Calculated properties

## M'-YTaO4 (P2/c)
DFT-PBEsol results
lattice parameter a: 5.105 angstrom
unit cell dimension b: 5.422 angstrom
c-axis lattice parameter: 5.287 angstrom
calculated density: 7.630 g cm⁻³
average nearest-neighbor distance: 1.978 angstrom
angle β between the conventional lattice vectors a and c: 96.73 deg
lab value: a = 5.295, b = 5.46, c = 5.108 Å (M' monoclinic, 300 K, P2/a setting, powder XRD, on the paper's own axes); YTaO4 (M' monoclinic, P2/c): density = 7.55 g/cm³ (lightly doped phosphor)

## magnesium chloride, free-standing 2D crystal, 2L, θ = 180°, Cl atop Cl
PBE+D3(BJ) results
E_vac − E_VBM: 8.2 eV

## MgSn2I3Br3 (P31m), 1 + 1 superlattice
DFT (LDA) results
conduction-band effective mass: 0.30 m_e

## NbMoCr2Al2C2 (P3m1), SL with (m, n) = (1, 1)
DFT (LDA) results
calculated density: 6.383 g cm⁻³
average nearest-neighbor distance: 2.162 angstrom
lattice parameter a: 2.928 angstrom
c-axis lattice parameter: 12.99 angstrom
average nearest-neighbor distance around Nb (CN = 3): 2.151 angstrom
average nearest-neighbor distance around Mo (CN = 3): 2.094 angstrom

## ordered GaSb0.5As0.5 (P-4m2), SL with (m, n) = (2, 2)
DFT-PBE results
calculated density: 5.208 g cm⁻³
average nearest-neighbor distance: 2.577 angstrom
lattice parameter a: 4.235 angstrom
c-axis lattice parameter: 11.95 angstrom
average nearest-neighbor distance around As (CN = 4): 2.533 angstrom
average nearest-neighbor distance around Sb (CN = 4): 2.653 angstrom

## Cd2ZnHgSe2Te2 (Pm), SL with (m, n) = (1, 1)
mBJ results
m_h* (harmonic average over directions): 0.264 m_e

## TaHfVC2 (R3m)
MS2 results
remark: doubtful
density of states within about 0.4 eV of the Fermi energy: 0.370 states/eV per atom

## HfSn3S8 (R-3m)
DFT (r2SCAN) results
theoretical E_g: 1.1 eV